DFT results

According to DFT (r2SCAN), the La-Ni-In compound LaNi4In6 (I-42m, No. 121) has an unscreened Drude plasma frequency ħω_p of 2.19 eV, a lowest bare plasma energy over all polarisations of 1.97 eV, a first (lowest) plasmon energy of 12.13 eV, a solar absorptivity of the opaque material of 43 %, a visible light transmission (VLT) through a 10 nm film of 17 % and an energy width ΔE of the hyperbolic window of 0.00 eV.
At the DFT (r2SCAN) level, the Zr-Ga-Al compound ZrGa3Al2 (Cmmm, No. 65) shows an Al quadrupolar coupling constant C_Q (absolute value) of 3.52 MHz and a frequency of the uppermost Al NQR line of 1.01 MHz.
According to DFT (r2SCAN), YTaCo4B4 (yttrium tantalum cobalt boride) (P4/mmm, No. 123) has an unscreened Drude plasma frequency ħω_p of 3.97 eV, a lowest bare plasma energy over all polarisations of 3.80 eV, a first (lowest) plasmon energy of 19.98 eV, a solar absorptivity of the opaque material of 44 %, a visible light transmission (VLT) through a 10 nm film of 25 % and an energy width ΔE of the hyperbolic window of 0.00 eV.
At the r2SCAN+rVV10 level, Rb2CeNp2S6 (rubidium cerium neptunium sulfide) (C2/m, No. 12) shows a closest Ce–S contact distance of 2.77 angstrom, a closest Np–S contact distance of 2.78 angstrom and a closest Rb–S contact distance of 3.36 angstrom.
According to DFT (r2SCAN), Ag3NbS4 (Pmn21) has a m_e* of 1.90 m_0.
According to DFT (r2SCAN), Sc14HfIn (P4/mmm) has a n(Sc 3d) per atom summed over filled states of 1.8, a centroid of the occupied Sc 3d PDOS (E_F = 0) of -0.86 eV, a n(Hf 5d) per atom summed over filled states of 3.1, a centroid of the occupied Hf 5d PDOS (E_F = 0) of -0.99 eV, a n(In 5s) per atom summed over filled states of 1.3 and a centroid of the occupied In 5s PDOS (E_F = 0) of -5.83 eV.
According to DFT (r2SCAN), Ni5Rh4Cu (C2/m) has a N_3d(E_F) of Ni in states/(eV·Ni atom) of 1.09, a N_4d(E_F) of Rh in states/(eV·Rh atom) of 0.97 and a N_3d(E_F) of Cu in states/(eV·Cu atom) of 0.30.
According to DFT (r2SCAN), the Sc-Pt-Zn compound ScPt4Zn3 (I4/mmm, No. 139) has a ⟨V_Bader⟩(Sc) of 9.2 Å³, a ⟨V_Bader⟩(Pt) of 19.4 Å³ and a ⟨V_Bader⟩(Zn) of 10.7 Å³.
According to r2SCAN+rVV10, CsBiBe2Cl8 (R-3) has a closest Be–Cl contact distance of 1.93 angstrom, a closest Bi–Cl contact distance of 2.73 angstrom and a closest Cs–Cl contact distance of 3.60 angstrom.
At the r2SCAN+U shifted to the HSE06 gap level, Co3CrO8 (cobalt chromium oxide) (Cc, No. 9) shows a long-wavelength refractive index of 3.05, a high-frequency dielectric constant ε_∞ of 9.29, a real part of the complex refractive index at 589 nm of 2.92, a zero-frequency electronic birefringence Δn(0) of 0.358, an optical anisotropy Δn (589 nm) of 0.639 and a direct-transition absorption onset at α = 1 × 10⁴ cm⁻¹ of 1.73 eV.
According to DFT (r2SCAN), RbPuSbO6 (Imma) has a Rb-site V_zz of -0.60 ×10²¹ V/m², a (V_xx − V_yy)/V_zz at the Rb site of 0.94, a Rb quadrupolar coupling constant C_Q (absolute value) of 1.92 MHz, a frequency of the uppermost Rb NQR line of 1.10 MHz, a Sb-site V_zz of -5.19 ×10²¹ V/m² and a (V_xx − V_yy)/V_zz at the Sb site of 0.19.
In experiments on NdS (Fm-3m), the volume is 23.16 Å³/atom (diffraction). According to DFT (r2SCAN), NdS (neodymium monosulfide) (Fm-3m, No. 225) has a mean atomic volume of 23.8 Å3/atom.
At the DFT (r2SCAN) level, the Hf-Co-Pd compound Hf5Co4Pd (P4/mmm, No. 123) shows a formation enthalpy of -0.44 eV per atom.
At the r2SCAN+rVV10 level, Cs3La3CeS8 (R-3m) shows a mean atomic volume of 33.8 Å3/atom.
At the hybrid DFT (HSE06) level, CuMg5O6 (C2/m) shows a maximum absolute local magnetic moment on Cu (atomic-sphere integration) of 0.75 μ_B.
According to DFT (r2SCAN), Na3 O11 P3 Th1 (P-1, No. 2) has a band gap pressure coefficient of 48.5 meV/GPa, a calculated dE_g/d ln V of -3.23 eV, a calculated dE_g^dir/d ln V of -3.28 eV and a B of 66.7 GPa.
According to DFT (r2SCAN), Sc2VRu5B2 (scandium vanadium ruthenium boride) (P4/mbm, No. 127) has an unscreened Drude plasma frequency ħω_p of 3.82 eV, a lowest bare plasma energy over all polarisations of 2.71 eV, a first (lowest) plasmon energy of 14.06 eV, a solar absorptivity of the opaque material of 43 %, a visible light transmission (VLT) through a 10 nm film of 14 % and an energy width ΔE of the hyperbolic window of 0.00 eV.
At the r2SCAN+rVV10 level, La5 Sb2 Te2 (Cmce, No. 64) shows a mean Bader effective charge Q_B of La of 1.28 e, a mean Bader effective charge Q_B of Sb of -1.69 e and a mean Bader effective charge Q_B of Te of -1.52 e.
At the r2SCAN+rVV10 level, BaTa2Se6 (P-31m) shows a Pugh's ductility index (B/G) of 4.65, a longitudinal speed of sound of 2.86 km/s, a shear sound velocity of 1.17 km/s, a v_m of 1.32 km/s, a Debye temperature of 128 K and a glass limit of κ_lat of 0.30 W/m-K.
At the DFT (r2SCAN) level, Mg2RhIr5B2 (magnesium rhodium iridium boride) (P4/mbm, No. 127) shows an average on-site plus induced spin moment μ_s per Rh of 0.98 μ_B.
According to r2SCAN+rVV10, BaYbCdSb2 (barium ytterbium cadmium antimonide) (Cmc21, No. 36) has a formation enthalpy of -1.05 eV per atom.
At the DFT (r2SCAN) level, In2NpSbO8 (Cmmm) shows a Sb quadrupolar coupling constant C_Q (absolute value) of 114 MHz and a frequency of the uppermost Sb NQR line of 31.8 MHz.
At the hybrid DFT (HSE06) level, RbFeBP2O8(OH) (P21/c) shows a calculated direct gap E_g^dir of 4.19 eV.
At the DFT (r2SCAN) level, Pd5CuZn2 (Pbam) shows a mean Bader effective charge Q_B of Pd of -0.26 e, a mean Bader effective charge Q_B of Cu of 0.23 e and a mean Bader effective charge Q_B of Zn of 0.54 e.